DFT results

tetragonal MgSc2GeO6 in P4/mmm, no. 123 by MACE-MPA-0 (machine-learned potential) (remark: without LO-TO splitting) => highest optical phonon frequency at Γ 916 1/cm
RuNiSi in F-43m by DFT (LDA) (remark: without LO-TO splitting) => highest optical phonon frequency at Γ 296 1/cm
cubic strontium selenide (SrSe) in Fm-3m, no. 225, with the lattice vectors of CaSe by MS2 (remark: without LO-TO splitting) => highest optical phonon frequency at Γ 183 1/cm; vs experiment: unstrained SrSe (Fm-3m): zone-centre TO phonon = 141 cm⁻¹
NaTiAs in P4/nmm by DFT-PBEsol (remark: without LO-TO splitting) => highest optical phonon frequency at Γ 303 1/cm
MoP in P-6m2 by CHGNet 0.3.0 (machine-learned potential) (remark: without LO-TO splitting) => highest optical phonon frequency at Γ 271 1/cm; vs experiment: highest zone-centre phonon = 409 cm⁻¹ (single crystal, Raman at room temperature)
rhombohedral intermetallic Li4CaHgSn2 in R-3m, no. 166 by MACE-MPA-0 (machine-learned potential) (remark: without LO-TO splitting) => highest optical phonon frequency at Γ 318 1/cm
tetragonal copper manganese carbide (CuMn7C2) in P4/mmm, no. 123 by MACE-MPA-0 (machine-learned potential) (remark: without LO-TO splitting) => highest optical phonon frequency at Γ 623 1/cm
Hg2Zn2SeTe3 in Pm by PET-OMAD-S (machine-learned potential) (remark: without LO-TO splitting) => highest optical phonon frequency at Γ 210 1/cm